Computed values

compound	space group	case	method	remark	result	experiment
L10 FePt	P4/mmm	(110) surface, 7.6 Å film	PET-OMat-S (machine-learned potential)	-	surface energy 2.22 J/m²	-
Hf₂ZrS₄Se₂	C2/m	freestanding sheet, 2 layers	r²SCAN	-	ionization potential 6.29 eV	-
Co3Ru	P63/mmc	Pd substituting for Ru, 1 in 6	PBEsol	-	substitution energy 0.19 eV	-
ScB₂N₃ (110) surface	C2/m	7.6 Å film	PBEsol	doubtful: it includes the strain energy of another functional's geometry	surface energy 1.59 J/m²	-
CoPdNi	P3m1	-	PET-OMat-S (machine-learned potential)	-	shear modulus (Hill average) 81.42 GPa; Young's modulus (Hill average) 212.5 GPa; elastic constant C11 314.2 GPa; elastic constant C12 131.6 GPa; elastic constant C13 102.4 GPa; elastic constant C33 334.0 GPa	-
gold (Au)	-	(110) surface, 13.0 Å film	PBEsol	-	density of states within about 0.2 eV of the Fermi level 0.277 states/eV per atom	-
lithium thiogallate (LiGaS₂)	Pmn2₁	(100) surface, 17.1 Å film	HSE06@PBE	-	calculated smallest direct gap 3.295 eV	bulk LiGaS2 (orthorhombic Pna21): band gap = 4.15 eV (single crystal, optical absorption)
InGaN₂	Pmn2₁	-	PET-MAD-S 1.6 (machine-learned potential)	-	formation energy -0.35 eV per atom	-